Computed values

Formula; Space group; Case; Method; Remark; Result; experiment
Cd3Zn3Se2Te4; Cm, monoclinic; -; DFT (r2SCAN); -; "crystal density 5.597 g/cm³; mean distance to the closest neighbouring atom 2.603 angstrom; unit-cell edge length a 22.83 angstrom; b-axis length 4.356 angstrom; lattice parameter c 7.171 angstrom; conventional-cell β 90.06 °"; -
CaCu2Sn2; C2/m; -0.5% uniaxial strain along [001]; BLYP; -; average volume per atom 23.2 Å³ per atom; -
Rb2O; P42/mnm, tetragonal; -; DFT (LDA); doubtful: the gap is so narrow that the bands may be crossed or inverted; calculated E_g (direct) 0.255 eV; -
HfZr2C3; P3m1, trigonal; -0.8% isotropic strain within the (0001) plane; mTASK; -; calculated E_g (direct) 1.051 eV; -
cubic V3Si; -; uniaxial strain ∥ [111]: +1.6%, transverse dimensions constant; DFT (r2SCAN); -; "mean distance to the closest neighbouring atom 2.421 angstrom; minimum distance from Si to its nearest neighbors 2.629 angstrom; distance from Si to its farthest first-shell neighbor 2.630 angstrom"; -
ordered Hg0.5Mg0.5Se; Pmc21, orthorhombic; -; MS2; -; average volume per atom 27.6 Å³ per atom; -
KNa2POS3; Cm, monoclinic; under an applied pressure of 0.5 GPa; DFT (r2SCAN); -; total (electronic + ionic) dielectric constant 6.9; -
Zn2ZrTi; P4mm; on the lattice of Mg2ZrTi; DFT-PBEsol; -; "ab-plane ρ × λ 11.71 10⁻¹⁶ Ω m²; ρ_0λ along c 17.55 10⁻¹⁶ Ω m²"; -
LaAgZn2; F-43m, cubic; -; LDA+SOC; -; calculated band-gap energy 0.00 eV; -
MnPtCoNi5; P4/mmm; -; SevenNet-0 (machine-learned potential); -; formation enthalpy -0.03 eV atom⁻¹; -
Hf3TaIn8; I4/mmm, tetragonal; -; DFT-PBEsol; -; average volume per atom 22.2 Å³ per atom; -
ZrSn2S4Se2; Cm; -; rVV10; -; calculated band-gap energy 0.18 eV; -
LaYO3; P21/m, monoclinic; -; DFT-PBEsol; -; elastic Debye temperature θ_D 343.6 K; -
RbKS; P42/mmc, tetragonal; -; DFT-PBEsol; -; elastic Debye temperature θ_D 188.0 K; -
AlNbO4; Cmmm, orthorhombic; -; DFT (r2SCAN); without LO-TO splitting; highest optical phonon frequency at Γ 839 cm^-1; -
Mg2Zn4SSe2Te3; Pm, monoclinic; -; PBEsol0; -; calculated band-gap energy 2.61 eV; -
Bi2S2Se; R-3m, rhombohedral; uniaxial strain ∥ [1-100]: +1.6%, transverse dimensions constant; r2SCAN+D3(BJ); without LO-TO splitting; highest optical phonon frequency at Γ 255 cm^-1; -
alpha-GeTe; -; -; PET-MAD-S 1.6 (machine-learned potential); -; average volume per atom 27.8 Å³ per atom; GeTe (Fm-3m): volume 27.27 Å³/atom (diffraction)
HfGeP; P4/nmm, tetragonal; -; hybrid DFT (HSE06); -; average volume per atom 17.4 Å³ per atom; -
HfSn2S6; R-3, rhombohedral; under an applied pressure of 1.5 GPa; PET-OMAD-S+D3(BJ) (machine-learned potential); -; average volume per atom 20.3 Å³ per atom; -
Li2AgPSe4; I-42m, tetragonal; -; hybrid DFT (HSE06); -; calculated band-gap energy 2.31 eV; -
Cd3Zn3S4Se2; P3m1, trigonal; -; WC; -; average volume per atom 22.9 Å³ per atom; -
α-TeO2; P41212; -3% biaxial strain in the (110) plane; r2SCAN+D3(BJ); -; average volume per atom 13.8 Å³ per atom; unstrained TeO2 (P41212): volume 14.70 Å³/atom (diffraction)
HgBe4SSe4; R3m, rhombohedral; -; PET-OMAD-S (machine-learned potential); -; "G_H 36.36 GPa; Young's modulus (Voigt–Reuss–Hill average) 92.70 GPa; C11 113.1 GPa; C12 38.04 GPa; C13 40.86 GPa; C33 160.3 GPa"; -